Calculated properties

| compound | space group | system | method | remark | E_f [eV/atom] | experiment |
|---|---|---|---|---|---|---|
| ordered MoS1.2Se0.8 | No. 8 | two-dimensional structure, 1 ML | r²SCAN+D3(BJ) | - | -0.85 | - |
| Mg5Rh6Si | Cmmm | - | SevenNet-0 (machine-learned potential) | - | -0.62 | - |
| Au3Pt | No. 139 | - | DFT-r2SCAN | - | 0.02 | - |
| YCaO4 | No. 8 | - | DFT (LDA) | doubtful: it includes the strain energy of another functional's geometry | -2.79 | - |
| Ga2MgTe4 | No. 121 | - | MACE-MPA-0 (machine-learned potential) | - | -0.50 | - |
| Cd2Pd5Ag | No. 139 | - | DFT-PBEsol | - | -0.23 | - |
| Pd3Te4 | No. 12 | - | DFT-PBEsol | - | -0.37 | - |
| GeSb2SeTe3 | No. 6 | two-dimensional structure, 1 ML | MACE-MPA-0 (machine-learned potential) | doubtful: it includes the strain energy of another functional's geometry | -0.15 | - |
| Y5LaAsP5 | No. 1 | - | PET-MAD-S 1.6 (machine-learned potential) | - | -1.85 | - |
| Mg2Cd3STe4 | Cm | - | PET-OMAD-S (machine-learned potential) | - | -0.62 | - |
| IrVNbTi | No. 216 | - | DFT-r2SCAN | - | -0.51 | - |
| ordered BaIn2.5AlGa0.5 | No. 115 | - | TM | doubtful: it includes the strain energy of another functional's geometry | -0.34 | - |
| VGe2 | No. 180 | - | BLYP | doubtful: it includes the strain energy of another functional's geometry | 0.16 | - |
| MoV | No. 227 | - | DFT (LDA) | doubtful: it includes the strain energy of another functional's geometry | -0.09 | - |
| FeVTa | No. 125 | - | DFT-PBEsol | - | -0.06 | - |
| Sn4PtS8Se2 | Cm | - | r²SCAN+D3(BJ)-ATM | - | -0.55 | - |
| NiCu3PdSc | No. 160 | - | PET-OMat-S (machine-learned potential) | - | -0.37 | - |
| V2BaF12 | No. 1 | two-dimensional structure, 1 ML | SG4 | doubtful: it includes the strain energy of another functional's geometry | -2.93 | - |
| HfGe | No. 63 | - | DFT-PBEsol | - | -0.71 | - |
| μ-phase Fe6Ta7 | - | - | DFT-r2SCAN | doubtful | -0.07 | - |
| ZnIrTaMg | No. 216 | - | MACE-MPA-0 (machine-learned potential) | - | -0.28 | - |
| Sr3Fe2PbO9 | P-3m1 | - | LAK | doubtful: it includes the strain energy of another functional's geometry | -2.16 | - |
| Pb2ZnPt3 | No. 63 | - | DFT-HSE06 | - | -0.39 | - |
| Al4CO4 | Cmc21 | - | DFT-r2SCAN | - | -2.57 | formation enthalpy -2303 kJ/mol (powder, 298.15 K, vapour pressure measurements) |
| Cu3PtY3La | No. 25 | - | DFT-PBEsol | - | -0.46 | - |
| AuLa | No. 62 | - | DFT-HSE06 | doubtful: it includes the strain energy of another functional's geometry | -0.84 | - |
| YLaO2Te | No. 107 | - | r²SCAN+rVV10 | - | -3.31 | - |
| PbSn5Se6 | C2/m | - | DFT-r2SCAN | - | -0.45 | - |
| La4Zn8In3Ga | Fmm2 | - | DFT-PBEsol | - | -0.39 | - |
| Cu8Sb | I4/mmm | - | DFT-PBEsol | - | 0.05 | - |
| InCu3Au | No. 74 | - | DFT-HSE06 | doubtful: it includes the strain energy of another functional's geometry | -0.09 | - |
| SnAg2Te3 | No. 43 | - | PET-OMat-S (machine-learned potential) | - | -0.15 | - |